Calculated properties

crystal  symmetry  case  functional  result  measured
rhombohedral GaF3  -  -  GGA-PBEsol  shear modulus (Hill average) 45.41 GPa; Young's modulus (Hill average) 98.78 GPa; elastic constant C11 85.55 GPa; elastic constant C12 -17.52 GPa; elastic constant C13 35.99 GPa  -
rorisite (CaFCl)  P4/nmm, no. 129  -  PET-OMAD-S (machine-learned potential)  shear modulus (Hill average) 29.81 GPa; Young's modulus (Hill average) 76.37 GPa; elastic constant C11 107.9 GPa; elastic constant C12 34.28 GPa; elastic constant C13 45.47 GPa; elastic constant C33 66.38 GPa  -
carobbiite (KF)  -  -  PET-OMAD-S (machine-learned potential)  shear modulus (Hill average) 17.92 GPa; Young's modulus (Hill average) 45.14 GPa; elastic constant C11 66.08 GPa; elastic constant C12 13.95 GPa; elastic constant C44 13.88 GPa; highest zone-centre vibration of the computed cell 195.6 cm⁻¹  shear modulus = 16.4 GPa, Young's modulus = 41 GPa, C11 = 64.85 GPa (single crystal, 298 K), C12 = 15.2 GPa (cubic, single crystal, 295 K), C44 = 12.32 GPa (cubic, single crystal, 295 K)
Mo3Ag  Pm-3m  -  MACE-MPA-0 (machine-learned potential)  shear modulus (Hill average) 50.56 GPa; Young's modulus (Hill average) 141.8 GPa; elastic constant C11 269.4 GPa; elastic constant C12 226.2 GPa; elastic constant C44 88.32 GPa; Poisson's ratio (Hill average) 0.402  -
MoTaN2  P-6m2, no. 187  -  PET-OMAD-S (machine-learned potential)  shear modulus (Hill average) 203.7 GPa; Young's modulus (Hill average) 508.0 GPa; elastic constant C11 525.1 GPa; elastic constant C12 212.8 GPa; elastic constant C13 212.2 GPa; elastic constant C33 716.4 GPa  -
wurtzite InN  P63mc  at 6 GPa  PET-OMAD-S (machine-learned potential)  shear modulus (Hill average) 47.36 GPa; Young's modulus (Hill average) 129.4 GPa; elastic constant C11 232.1 GPa; elastic constant C12 140.5 GPa; elastic constant C13 115.9 GPa; elastic constant C33 236.1 GPa  InN (P63mc): C11 = 225 GPa (film, grazing-incidence inelastic x-ray scattering), C13 = 108 GPa (film, grazing-incidence inelastic x-ray scattering), C33 = 265 GPa (film, grazing-incidence inelastic x-ray scattering); InN (P63mc) at ambient pressure: C12 = 104 GPa (298 K)
GeSi3  P3m1, no. 156  -1% (0001) biaxial strain  GGA-PBEsol  shear modulus (Hill average) 59.67 GPa; Young's modulus (Hill average) 147.6 GPa; elastic constant C11 185.8 GPa; elastic constant C12 55.74 GPa; elastic constant C13 37.84 GPa  -
NaSbTe2  R-3m, no. 166  -  PET-OMAD-S (machine-learned potential)  shear modulus (Hill average) 16.23 GPa; Young's modulus (Hill average) 41.35 GPa; elastic constant C11 56.57 GPa; elastic constant C12 20.34 GPa; elastic constant C13 19.14 GPa; elastic constant C33 45.08 GPa  -